First-principles data

Compound & Symmetry & Case & experiment & Functional & Cell volume per atom [Å^3/atom] \\
\hline
LiFe$_{2}$Rh$_{3}$O$_{8}$ & R3m & - & - & r2SCAN+U & 10.8 \\
Mg2Cu & Fddd & - & volume = 18.22 Å³/atom (diffraction) & r²SCAN & 17.6 \\
Ti3Bi & Cmcm & no spin & - & r²SCAN & 18.5 \\
Al(OH)$_{3}$ (aluminum hydroxide) & P2$_{1}$2$_{1}$2$_{1}$ & - & Al(OH)3 (P21/c): volume = 7.39 Å³/atom (diffraction) & r2SCAN+rVV10 & 6.6 \\
CuP4Se4I & Cmce & - & - & r2SCAN+rVV10 & 27.3 \\
Ni$_{7}$(TeO$_{3}$)$_{6}$Cl$_{2}$ & R-3 & - & volume = 14.63 Å³/atom (293 K, diffraction) & r2SCAN+U & 14.8 \\
As$_{2}$Se$_{3}$ (arsenic triselenide) & C2/m & - & volume = 23.13 Å³/atom (diffraction) & r2SCAN+rVV10 & 24.2 \\
ZnTi$_{6}$N$_{4}$ & P6$_{3}$/mmc & - & - & r²SCAN & 11.5 \\
half-Heusler LiInSn & F-43m & - & volume = 24.80 Å³/atom (diffraction) & r²SCAN & 25.2 \\
Fe$_{5}$GaGe$_{2}$ & P2/c & - & - & r²SCAN & 12.6 \\
InGeTe$_{3}$ & P-31m & - & - & r2SCAN+rVV10 & 31.9 \\
MgHgSe2 & I-42d & - & - & r2SCAN+rVV10 & 27.4 \\
Yb2Fe3O7 & P63/mmc & - & - & r²SCAN & 12.2 \\
Cs$_{3}$AsS$_{4}$ (cesium tetrathioarsenate) & I-43m & - & - & r²SCAN & 36.9 \\
WO(PO4) & P21 & - & WO(PO4) (Pna21): volume = 13.67 Å³/atom (diffraction) & r2SCAN+U+rVV10 & 13.5 \\
Ta5Ga3 & I4/mcm & - & - & r²SCAN & 16.6 \\
Ho$_{5}$Ir$_{2}$O$_{12}$ & C2/m & - & - & r²SCAN & 13.0 \\
Ag$_{3}$PSe$_{4}$ & Pmn2$_{1}$ & - & - & r²SCAN & 24.4 \\
CdSO4 & F-43m & - & CdSO4 (Pmn21): volume = 12.12 Å³/atom (diffraction) & r²SCAN & 23.9 \\
Ti$_{2}$MoIr & Fm-3m & - & - & r²SCAN & 15.0 \\
Pr$_{2}$CoC & Cmcm & - & - & r²SCAN & 21.6 \\
Sr2NiWO6 & I4/m & - & volume = 12.22 Å³/atom (diffraction) & r²SCAN & 12.2 \\
Li$_{2}$CeN$_{2}$ & P-3m1 & - & - & r²SCAN & 12.0 \\
Pb4SeS3 & R-3m & - & - & r²SCAN & 27.4 \\
BaGa$_{2}$Te$_{4}$ & P4/nbm & - & - & r2SCAN+rVV10 & 34.7 \\
Ni$_{2}$V$_{4}$O$_{9}$ & Cc & - & - & r2SCAN+U+rVV10 & 9.8 \\
Magnéli phase V$_{8}$O$_{15}$ & - & - & volume = 9.90 Å³/atom (diffraction) & r2SCAN+U & 10.1 \\
Hf$_{3}$CuSi$_{3}$ & C2/m & - & - & r²SCAN & 16.1 \\
ilmenite-type MgSnO3 & R-3 & - & - & r²SCAN & 11.3 \\
Sr$_{3}$AsP$_{2}$ & P-62m & - & - & r2SCAN+rVV10 & 29.0 \\
Ca$_{2}$AgZn$_{3}$ & Cm & - & - & r²SCAN & 21.2 \\
Cs2O & Fm-3m & - & Cs2O (R-3m): volume = 33.10 Å³/atom (diffraction) & r²SCAN & 30.9 \\